First-principles data

KYS$_{2}$ (R$\bar{3}$m), (11$\bar{2}$0) surface, 8.1-Å-thick slab by r2SCAN => ionisation energy 4.90 eV
ordered Zr$_{0.75}$Ti$_{0.25}$C (Pm$\bar{3}$m), neutral Zr vacancy, periodic cell with 32 atoms by PBEsol => density of states within about 0.4 eV of the Fermi energy 0.261 states/eV per atom
ordered Cd$_{0.5}$Zn$_{0.5}$S$_{0.75}$Se$_{0.25}$ (P3m1), neutral Cd vacancy (site 1 of 2), 32-atom supercell, referenced to the pure elements by r2SCAN => defect formation enthalpy ΔH$_{f}$ 4.18 eV
Ta$_{2}$NbCN$_{2}$ (Amm2), (010) surface, 9.2-Å-thick slab by r2SCAN => average nearest-neighbor distance ⟨d$_{NN}$⟩ 2.047 Å, slab thickness between the outermost nuclei 8.269 Å, minimum atomic pair distance r$_{min}$ 1.962 Å
TiPtSi (I$\bar{4}$m2), neutral Pt-on-Ti antisite, -0.8% biaxial strain in the (001) plane of the ordered structure, 24-atom supercell, referenced to the pure elements by PBE => defect formation enthalpy ΔH$_{f}$ 3.98 eV
wurtzite InN (P63mc) by SevenNet-l3i5+D3(BJ) (machine-learned potential) => mean atomic volume 15.8 A^3/atom; vs experiment: volume = 15.39 Å³/atom (diffraction)
NaLiY2Se4 (C2/m), (010) surface, 10.1 Å film by PBEsol => conduction band minimum below the vacuum level 3.30 eV
Nb3O7F (Cmmm) by LDA => heat of formation -3.22 eV per atom
lutetium fluoride (P$\bar{3}$m1), (10$\bar{1}$0) surface, 13.4-Å-thick slab by revPBE => conduction band minimum below the vacuum level 1.44 eV
monoclinic sodium hydroxide (P2$_{1}$/m) by SevenNet-l3i5 (machine-learned potential) (remark: doubtful) => heat of formation -1.32 eV per atom; vs experiment: NaOH (rhombic, Cmcm): formation enthalpy = -425 kJ/mol (298 K)
LiNbO3-type zinc metastannate (R3c) by SevenNet-l3i5 (machine-learned potential) => mean atomic volume 11.7 A^3/atom
Si4Ge3Sn (P3m1), In substituting for Sn, 1 in 4 by PBEsol => substitutional energy 0.30 eV
Ca$_{2}$Pt$_{3}$O$_{8}$ (R$\bar{3}$m) by WC => mean atomic volume 13.2 A^3/atom; vs experiment: volume = 13.13 Å³/atom (diffraction)
In$_{2}$GaAl$_{3}$Sb$_{2}$As$_{4}$ (Cm) by PET-OMat-S (machine-learned potential) => heat of formation -0.27 eV per atom
Mo2ReS8W (Pmm2, orthorhombic), neutral native tungsten interstitial, 24-site supercell, all Δμ = 0 relative to the elemental phases by PET-OMat-S (machine-learned potential) (remark: doubtful: it includes the strain energy of another functional's geometry) => defect formation enthalpy ΔH$_{f}$ 3.99 eV
bismuth vanadate (P4/nbm), (100) surface, 5.6-Å-thick slab by PBE => conduction band minimum below the vacuum level 5.18 eV
tetragonal bismuth oxyiodide, sheet, 1L by PBE+D3(BJ) => average nearest-neighbor distance ⟨d$_{NN}$⟩ 2.694 Å, distance between the outermost atomic planes 6.199 Å, a 3.993 Å
W$_{2}$Re (Fmmm), (001) surface, 6.6-Å-thick slab by PBE => density of states within about 0.2 eV of the Fermi energy 0.993 states/eV per atom
K$_{2}$SbNbO$_{6}$ (Fm$\bar{3}$m) by PBE => a 8.039 Å, calculated density 4.971 g/cm³, average nearest-neighbor distance ⟨d$_{NN}$⟩ 2.172 Å, mean K–neighbor distance (12 nearest neighbors) 2.842 Å
cubic double perovskite Ba$_{2}$CaMoO$_{6}$, (110) surface, 11.8-Å-thick slab by PBEsol => conduction band minimum below the vacuum level 2.93 eV
ordered TiPtGe$_{0.75}$Si$_{0.25}$ (Amm2), Ti-site Zr (site 2 of 3), 1-in-8 replacement by PW91 => calculated widest gap in the density of states around E$_{F}$ 0.898 eV, calculated occupied-unoccupied gap 0.898 eV
ordered W$_{0.5}$Mo$_{0.5}$VO$_{5}$ (P$\bar{4}$), sheet, 1L by vdW-DF-C09 (remark: doubtful: it includes the strain energy of another functional's geometry) => heat of formation -2.18 eV per atom
TaV (Cmmm), (100) surface, 4.8 Å film by PBE => surface energy per unit area 2.39 J/m2
YGaSc$_{4}$N$_{6}$ (P2/m), neutral Y-on-Sc antisite (site 1 of 2), 24-atom supercell, referenced to the pure elements by MACE-MPA-0 (machine-learned potential) => defect formation enthalpy ΔH$_{f}$ 0.72 eV
fcc iridium (Fm$\bar{3}$m) by optB86b-vdW => density of states within about 0.2 eV of the Fermi energy 0.921 states/eV per atom, average band velocity magnitude at E$_{F}$ 7.859 10⁵ m/s
ordered Hf$_{0.75}$Zr$_{0.25}$O$_{2}$ (I$\bar{4}$2m) by PBEsol => mixing enthalpy with respect to P42/nmc HfO$_{2}$ and P42/nmc ZrO$_{2}$ 0.075 meV atom⁻¹
tungsten trioxide (Cmcm), O-site F (next to 2 W), doped with 8.33% fluorine by PBE => a 5.398 Å, lattice parameter b 5.398 Å, lattice constant c 7.834 Å, doped-site bond distance d$_{avg}$, averaged over the 2 nearest neighbours 2.126 Å, lattice volume change on a per-atom basis -0.776 %
tetragonal lithium indium oxide, (110) surface, 6.1-Å-thick slab by HSE06@PBE => calculated minimum direct band gap 3.116 eV
W$_{5}$Au$_{3}$ (Im$\bar{3}$m) by PET-OMat-S (machine-learned potential) => mean atomic volume 16.6 A^3/atom
WSeTe (P6$_{3}$mc), sheet, 3 ML by rev-vdW-DF2 (remark: doubtful) => ionisation energy 5.53 eV
ordered Ga$_{0.5}$Al$_{0.5}$N (P3m1), Ga-site Zn, 1-in-9 replacement by LDA => substitutional energy 2.64 eV
FeB-type TiSi (Pnma), (100) surface, 6.5 Å film by BLYP => surface energy per unit area 1.80 J/m2